rev-vdW-DF2 run on alpha-cristobalite-like CO2 finished: cell volume per atom = 7.6 Å³ per atom [measured: CO2 (Pa-3): volume 14.82 Å³/atom (150 K, diffraction)]